1. ε-TiO: r2SCAN volume 10.3 Å3/atom; vs measured: TiO (Fm-3m): volume = 9.89 Å³/atom (diffraction)
2. orthorhombic ZrCoSi₃ [Cmmm]: PBE volume 15.1 Å3/atom
3. orthorhombic CaTi₃O₅ [Cmcm]: r2SCAN volume 10.6 Å3/atom
4. alpha-LiAlO2 [R-3m]: r2SCAN+D4 volume 7.9 Å3/atom; vs measured: LiAlO2 (P41212): volume = 10.43 Å³/atom (345 K, diffraction)